DFT results

[PBE] fcc Ni, point defect Ag_Ni, substituted fraction x = 1/27: cell length a = 3.546 Å, mean distance between the dopant and its 12 nearest neighbours = 2.561 Å, change in average atomic volume = 2.326 %
[r2SCAN+D3(BJ)] trigonal ordered GaSe0.625S0.375 (space group P3m1), point defect As_S (site 3 of 3), substituted fraction x = 1/9: cell length a = 3.710 Å, length of lattice vector c = 31.45 Å, mean distance between the dopant and its 3 nearest neighbours = 2.401 Å, change in average atomic volume = -0.014 %
[PBEsol] trigonal Li2SnN2 (space group P-3m1): cell length a = 3.257 Å, length of lattice vector c = 5.441 Å, volumetric mass density = 5.336 g/cm³, mean nearest-neighbour distance = 2.093 Å, smallest interatomic separation = 2.054 Å
[PBEsol] monoclinic HfO2 (space group P21/c): cell length a = 5.096 Å, unit-cell edge length b = 5.177 Å, length of lattice vector c = 5.271 Å [experiment: a = 5.116, b = 5.172, c = 5.295 Å (on the paper's own axes)]
[PBEsol] AuGaAl (space group P4mm): cell length a = 3.049 Å, length of lattice vector c = 5.779 Å, volumetric mass density = 9.077 g/cm³, mean nearest-neighbour distance = 2.548 Å, smallest interatomic separation = 2.496 Å
[PBEsol] trigonal Al6SbAs5 (space group P31m): cell length a = 7.037 Å, length of lattice vector c = 6.681 Å
[PBEsol] Sn3SiGe4 (space group P3m1), Sb substituting for Ge (next to 1 Ge and 3 Si), 25% Sb: cell length a = 4.374 Å, length of lattice vector c = 13.71 Å, mean distance between the dopant and its 4 nearest neighbours = 2.635 Å, change in average atomic volume = 6.662 %
[PBE] monoclinic ordered Hf0.25Zr0.25Ti0.5O2 (space group Pm): cell length a = 6.274 Å, unit-cell edge length b = 3.932 Å, length of lattice vector c = 9.334 Å
[PBEsol] trigonal ordered Mg0.5Zn0.5O (space group P3m1), point defect F_O (site 2 of 6), 5.56% F substitution: cell length a = 3.278 Å, length of lattice vector c = 15.57 Å, mean distance between the dopant and its 4 nearest neighbours = 2.169 Å, change in average atomic volume = 1.777 %
[PBE] trigonal Sn2GeSTe2 (space group P3m1): cell length a = 4.286 Å, length of lattice vector c = 10.95 Å
[PBEsol] PbSnO3 (space group R3c): cell length a = 5.775 Å, length of lattice vector c = 14.09 Å, volumetric mass density = 9.157 g/cm³, mean nearest-neighbour distance = 2.148 Å, average nearest-neighbor distance around Sn (CN = 6) = 2.071 Å [experiment: PbSnO3 (phase not stated): density = 8.1 g/cm³]
[PBE] trigonal K2O (space group P-3): cell length a = 7.041 Å, length of lattice vector c = 4.525 Å, volumetric mass density = 2.415 g/cm³, mean nearest-neighbour distance = 2.652 Å, smallest interatomic separation = 2.636 Å [experiment: K2O (Fm-3m): density = 2.333 g/cm³]
[r2SCAN+D3(BJ)] monoclinic ThTe2I2 (space group C2/m): cell length a = 7.686 Å, unit-cell edge length b = 14.43 Å, length of lattice vector c = 7.788 Å, volumetric mass density = 6.087 g/cm³, mean nearest-neighbour distance = 2.992 Å, lattice parameter β (conventional cell) = 110.6 degrees [experiment: a = 7.642, b = 14.336, c = 7.727 Å (diffraction, on the paper's own axes)]
[PBE+D3(BJ)] trigonal TaWSSe3 (space group P3m1), point defect Sb_Ta, substituted fraction x = 1/4: cell length a = 3.348 Å, length of lattice vector c = 12.65 Å, mean distance between the dopant and its 6 nearest neighbours = 2.739 Å, change in average atomic volume = 2.555 %
[PBEsol] tetragonal InAs (space group I-4m2), point defect Cd_In, -1.5% equibiaxial strain parallel to (001), Cd doping level 6.25%: cell length a = 4.243 Å, length of lattice vector c = 6.175 Å, mean distance between the dopant and its 4 nearest neighbours = 2.605 Å, change in average atomic volume = -0.182 %
[PBEsol] tetragonal CdFe2O4 (space group I41/amd): cell length a = 6.024 Å, length of lattice vector c = 8.932 Å
[r2SCAN] rhombohedral TiTaCN (space group R3m), point defect P_C, substituted fraction x = 1/7: cell length a = 3.130 Å, length of lattice vector c = 15.31 Å, mean distance between the dopant and its 6 nearest neighbours = 2.373 Å, change in average atomic volume = 3.675 %
[LDA] orthorhombic Ge2Si (space group Pmn21): cell length a = 3.930 Å, unit-cell edge length b = 11.78 Å, length of lattice vector c = 5.535 Å
[PBEsol] tetragonal LaRu2Si2 (space group I4/mmm), point defect Ni_Si, substituted fraction x = 1/10: cell length a = 4.200 Å, length of lattice vector c = 9.719 Å, mean distance between the dopant and its 4 nearest neighbours = 2.447 Å, change in average atomic volume = -1.238 %
[PBE] monoclinic In3Ga3As5Sb (space group Cm): cell length a = 14.14 Å, unit-cell edge length b = 4.258 Å, length of lattice vector c = 12.17 Å
[r2SCAN] orthorhombic TiW7 (space group Cmmm), point defect Ta_W (site 1 of 4), 3.57% Ta substitution: cell length a = 3.169 Å, unit-cell edge length b = 4.500 Å, length of lattice vector c = 17.91 Å, mean distance between the dopant and its 8 nearest neighbours = 2.756 Å, change in average atomic volume = 0.302 %
[PBE] tetragonal SnS2 (space group I41/amd), point defect Al_Sn, substituted fraction x = 1/8: cell length a = 7.391 Å, length of lattice vector c = 10.49 Å, mean distance between the dopant and its 6 nearest neighbours = 2.463 Å, change in average atomic volume = -2.494 %
[LDA] trigonal MgAl2 (space group P-3m1): cell length a = 2.941 Å, length of lattice vector c = 7.091 Å
[r2SCAN] rhombohedral Pb2SnTiO6 (space group R3m): cell length a = 5.687 Å, length of lattice vector c = 14.02 Å